C15 Co2Zr (Fd-3m, no. 227) by PBEsol => cell volume per atom 13 A^3/atom [experiment: volume 13.89 Å³/atom (diffraction)]
trigonal As2Te (P-3m1, no. 164), +0.75% strain applied along the [1-100] axis by SCAN+rVV10 => cell volume per atom 24 A^3/atom